Simulation summary

formula & space group & system & functional & remark & result & experiment \\
\hline
CuTaAl$_6$ & P4/mmm, tetragonal & - & EAM (force field) & - & elastic constant C$_{44}$ 45.96 GPa; ν$_{VRH}$ 0.369; longitudinal wave velocity of the polycrystalline aggregate 4.778 km s⁻¹; v$_t$ (polycrystal) 2.179 km s⁻¹; elastic Debye temperature θ$_D$ 290.1 K & - \\
ordered Mg$_{0.25}$Zn$_{0.75}$Te & P3m1, trigonal & - & evGW0@r2SCAN & - & calculated minimum direct energy gap 2.669 eV & Mg0.25Zn0.75Te (alloy, F-43m): band gap 2.4 eV (UV-vis-NIR transmittance) \\
BiPSe$_3$ & R3m, rhombohedral & at a pressure of 3 GPa & optB88-vdW & - & volume per atom 23.8 Å³ per atom & - \\
ordered Ta$_{0.5}$Nb$_{1.5}$PN & Cm, monoclinic & - & PET-OMAD-S (machine-learned potential) & - & formation energy per atom -0.96 eV per atom & - \\
ordered Cs$_{0.5}$K$_{0.5}$CdAs$_{0.25}$P$_{0.75}$ & Cm, monoclinic & - & CAM-B3LYP & - & calculated minimum direct energy gap 3.075 eV & - \\
alpha-Ti & P63/mmc & +1% uniaxial strain along [0001] & GFN1-xTB (tight binding) & - & strain energy 1.330 meV atom⁻¹; uniaxial stress σ (positive in tension) 1.656 GPa & - \\
ZrRuNiIn & F$\bar{4}$3m, cubic & - & HSE06 & - & density of electronic states g(E) within roughly 0.2 eV on either side of the Fermi level 0.613 states/eV per atom; average Fermi velocity 4.479 10⁵ m/s & - \\
ordered KBa$_{0.5}$Sr$_{0.5}$I$_3$ & R3, rhombohedral & -0.5% (0001) biaxial strain & PBEsol & without LO-TO splitting & highest optical phonon frequency at Γ 120 cm⁻¹ & - \\
ordered Mg$_{0.5}$Cd$_{0.5}$O & Pmmn, orthorhombic & keeping the MgZnO$_2$ lattice & mBJ & - & calculated minimum direct energy gap 4.311 eV & - \\
Y$_3$Pd$_2$Ga & P4/mmm, tetragonal & - & HSE06 & - & formation energy per atom -0.92 eV per atom & - \\
K2O & P42/mnm & - & ωB97X & - & calculated minimum direct energy gap 6.237 eV & - \\
Pb$_2$SrS$_3$ & P$\bar{3}$m1, trigonal & - & r2SCAN & - & elastic constant C$_{13}$ 42.20 GPa; elastic constant C$_{33}$ 86.21 GPa; elastic constant C$_{44}$ 44.96 GPa; ν$_{VRH}$ 0.261; longitudinal wave velocity of the polycrystalline aggregate 4.025 km s⁻¹; v$_t$ (polycrystal) 2.288 km s⁻¹ & - \\